Calculated properties

1. NaTlSe2 in R-3m: PBEsol shear modulus (Hill average) 17.62 GPa, Young's modulus (Hill average) 45.67 GPa, elastic constant C11 66.03 GPa, elastic constant C12 35.27 GPa, elastic constant C13 21.79 GPa
2. CdTe, uniaxial strain ε = -1.5% along [001]: PBE0@PBE computed band gap 2.1 eV [measured: unstrained CdTe (zincblende, F-43m): band gap = 1.56 eV (300 K)]
3. In3AlN4 in R-3m: LAK volume 12 Å³/atom
4. SrZn2As2 in P-3m1, in the SrZn2Sb2 lattice: PBEsol bulk modulus 22 GPa
5. HfNiSi in F-43m, external pressure of 2 GPa: GW (G0W0 from PBE) computed band gap 1.3 eV
6. B2 NiAl in Pm-3m: PBEsol volume 12 Å³/atom [measured: volume = 11.96 Å³/atom (diffraction)]
7. Hf2TaC2N in P-3m1: PBEsol volume 12 Å³/atom
8. MgZn3S4 in I-42m: PET-MAD-S 1.6 (machine-learned potential) mean lattice thermal conductivity at 300 K 20.66 W/(m K), lattice thermal conductivity across the c axis at 300 K 21.00 W/(m K), lattice thermal conductivity along the c axis at 300 K 19.99 W/(m K), mean lattice thermal conductivity at 300 K with a single isotope of each element 21.58 W/(m K)